Within GGA-PBEsol, a (110)-oriented surface of tetragonal Ti₃Fe₂Ga (P4/mmm) (t_film = 8.2 Å) is found to have a surface formation energy of 2.15 J m⁻².

A (112̄0)-oriented surface of trigonal BaOsFeO₆ (P312) (t_film = 7.6 Å) was studied in HSE06, where its E_vac − E_CBM equals 5.15 eV.

cubic Nb₄Mn₄Ni₄Al₃Ga (P4̄3m) was studied in LDA, where its formation energy equals -0.27 eV atom⁻¹.

Hf substituting for Ta (Hf_Ta) in tetragonal TaRu₃Al₂ (P4/mmm) (sublattice concentration 1/4) was studied in optB88-vdW (remark: doubtful: it includes the strain energy of another functional's geometry), where its energy of substitution equals -0.41 eV.

FeSbSe (P21/c) was studied in r²SCAN, where its minimum interatomic distance equals 2.319 Å.

A neutral vacancy on the Y sublattice (V_Y) in trigonal Y₃PdAuAgIn₃ (P3) (27-atom cell, μi = μi(pure element)) was studied in PET-OMAD-S (machine-learned potential), where its formation energy E_f equals 3.10 eV.

In the lab, HgS (F-43m) shows an optical gap of 0.54 eV (film, absorption edge from transmission and reflection). Within HSE06, Bi substituting for S (Bi_S) in metacinnabar (HgS) (sublattice concentration 1/16) is found to have a computed maximum gap around the Fermi energy of 0.284 eV and a computed HOMO-LUMO energy gap ΔEHL of 0.000 eV.

A neutral Sc interstitial in Sc3GaAl4N8 (Cm) (32-atom cell, from the pure elements) was studied in r²SCAN, where its formation energy E_f equals 5.17 eV.

Within r²SCAN, triclinic Ga₄Al₂PAs₅ (P1) is found to have an a of 3.989 Å, a lattice parameter b of 6.899 Å and a length of lattice vector c of 10.54 Å.

Within HISS, the (001) surface of ZrCuGe (Pnma) (7.3 Å film) is found to have an E_vac − EF of 3.33 eV.

B substituting for Si (B_Si) (site 3 of 5) in monoclinic ordered Sn₀.₁₈₇₅Si₀.₃₁₂₅Ge₀.₅ (Pm) (sublattice concentration 1/10) was studied in r²SCAN, where its a equals 6.986 Å, its lattice parameter b equals 4.012 Å, its length of lattice vector c equals 13.52 Å, its ⟨dNN⟩ (dopant site, 4-fold coordination) equals 2.202 Å and its lattice volume change on a per-atom basis equals -2.562 %.

Within optB88-vdW, the (11-20) surface of InGa2N2As (P3m1) (3.6 Å film) (remark: doubtful: it includes the strain energy of another functional's geometry) is found to have a surface formation energy of 0.64 J m⁻².